Calculated properties

HfTiTaNbN$_{4}$ (space group No. 10), 1 + 1 superlattice by DFT-PBEsol => N(E) within ~0.4 eV of E$_{F}$ 0.391 states/eV per atom
Mg2Cu2SnSb (space group P-4m2), 1 + 1 superlattice by PET-OMat-S (machine-learned potential) => K$_{0}$ 67 GPa
HfCo$_{2}$ (space group No. 227) by DFT (r2SCAN) => V/N 13.0 Å³ per atom; vs experimental value: volume = 13.68 Å³/atom (diffraction)
Pd$_{2}$SiGe (space group No. 14), 2 + 2 superlattice by DFT-PBEsol => calculated VBM–CBM gap 0.00 eV
IrNiCu$_{2}$ (space group No. 156) by PET-OMat-S (machine-learned potential) => stiffness matrix element C44 58.40 GPa, highest phonon frequency at q = 0 for the cell used in the calculation 258.2 cm^-1, Hill-averaged Poisson ratio 0.323, aggregate compressional wave velocity V$_{P}$ 4.845 km/s, v$_{t}$ (polycrystal) 2.478 km/s, Debye temperature (elastic) 355.6 K
Li$_{2}$AgSb (space group No. 216) by DFT (r2SCAN) => V/N 18.0 Å³ per atom; vs experimental value: volume = 17.83 Å³/atom (diffraction)
FePt2Ni (space group Pmmm) by DFT-PBEsol => formation energy per atom -0.18 eV atom⁻¹
MoWSi$_{2}$C$_{4}$ (space group No. 156), 1 + 1 superlattice by PET-OMat-S (machine-learned potential) => modulus of rigidity (Hill average) 75.58 GPa, Young's modulus E in the Hill approximation 202.2 GPa, highest phonon frequency at q = 0 for the cell used in the calculation 779.7 cm^-1
CdSc$_{2}$Se$_{4}$, two-dimensional structure, two layers, parallel, Se over Se by PBE+D3(BJ) => a-axis length 4.145 Å, average nearest-neighbor distance 2.554 Å, thickness excluding van der Waals radii 23.61 Å, centre-to-centre interlayer spacing 13.69 Å
TaSSe, two-dimensional structure by DFT (LDA) (remark: doubtful) => vacuum work function 5.95 eV
TaWMo2As4 (space group Pmm2) by DFT (r2SCAN) => calculated VBM–CBM gap 0.00 eV
HfSSe (space group P3m1) by HSE06@PBE => calculated VBM–CBM gap 1.35 eV
YAlSi (space group No. 63) by DFT-PBE => a-axis length 4.005 Å, unit-cell edge length b 10.31 Å, length of lattice vector c 5.716 Å, mass per unit volume 4.052 g/cm³, average nearest-neighbor distance 2.749 Å, mean Si–neighbor distance (9 nearest neighbors) 2.841 Å; vs experimental value: a = 3.995, b = 10.298, c = 5.708 Å (diffraction, on the paper's own axes)
LiLaCdSbAs (space group No. 47), 1 + 1 superlattice by rSCAN => N(E) within ~0.4 eV of E$_{F}$ 0.346 states/eV per atom
MgZnCd$_{2}$O$_{4}$ (space group No. 115), 2 + 2 superlattice by SevenNet-0 (machine-learned potential) => V/N 14.6 Å³ per atom
In$_{2}$SeS, two-dimensional structure, two layers, parallel, Se over a hollow by r2SCAN+D4 (remark: doubtful) => ionization energy 6.27 eV
Mn2NiCuSb2 (space group P-4m2) by SevenNet-0 (machine-learned potential) => V/N 18.2 Å³ per atom
CaLaPbSn$_{5}$ (space group No. 47), 2 + 2 superlattice by PET-OMat-S (machine-learned potential) => formation energy per atom -0.46 eV atom⁻¹
BaPbSn$_{2}$O$_{6}$ (space group No. 123) by DFT (r2SCAN) => formation energy per atom -2.04 eV atom⁻¹
In$_{2}$AlAs$_{2}$Sb (space group No. 44) by DFT (LDA) (remark: doubtful: it includes the strain energy of another functional's geometry) => formation energy per atom -0.20 eV atom⁻¹
WSTe, two-dimensional structure, two layers, parallel, S over W by PBE+D3(BJ) => interlayer binding energy of the bilayer 0.599 J m⁻²
MoTe2, sheet, two layers, turned 180°, Te over a hollow by r2SCAN+rVV10 => a-axis length 3.546 Å, average nearest-neighbor distance 2.724 Å, thickness excluding van der Waals radii 10.90 Å
SnSb$_{2}$Te$_{4}$, two-dimensional structure by HSE06@PBE => E$_{vac}$ − E$_{CBM}$ 4.08 eV
4H-ZnS by DFT-PBEsol => a-axis length 3.787 Å, length of lattice vector c 12.40 Å, mass per unit volume 4.204 g/cm³, average nearest-neighbor distance 2.320 Å, mean S–neighbor distance (4 nearest neighbors) 2.321 Å; vs experimental value: a = 3.81, c = 12.45 Å (4H); ZnS (phase not stated): density = 4.09 g/cm³ (300 K)
L12 Fe3Pt (space group Pm-3m) by DFT-PBEsol => N(E) within ~0.4 eV of E$_{F}$ 1.264 states/eV per atom, spin polarization near E$_{F}$ -24.90 %, largest atomic spin magnetic moment 2.553 μB; vs experimental value: ordered moment = 2.7 μB (Cu3Au type, for Fe, 4.2 K, atomically ordered)
NaLaTi$_{2}$O$_{6}$ (space group No. 123) by DFT-PBEsol (remark: doubtful) => CBM effective mass 0.60 m0
WMoSeSTe$_{2}$ (space group No. 156), 1 + 1 superlattice by DFT (LDA) => CBM effective mass 0.51 m0
Mo$_{2}$W$_{2}$SeTe$_{7}$ (space group No. 6), 1 + 1 superlattice by rev-vdW-DF2 => V/N 24.8 Å³ per atom
ScInB$_{2}$O$_{6}$ (space group No. 148), 1 + 1 superlattice by DFT (LDA) => CBM effective mass 0.72 m0
WSeTe, two-dimensional structure, two layers, turned 180°, Se over a hollow by DFT-PBE => calculated minimum direct band gap 0.868 eV
InS, two-dimensional structure, two layers, parallel, S over In by PBE+D3(BJ) => a-axis length 3.880 Å, average nearest-neighbor distance 2.537 Å, thickness excluding van der Waals radii 13.24 Å, centre-to-centre interlayer spacing 8.053 Å
AgCu$_{2}$Sn (space group No. 25) by DFT-PBE => calculated VBM–CBM gap 0.00 eV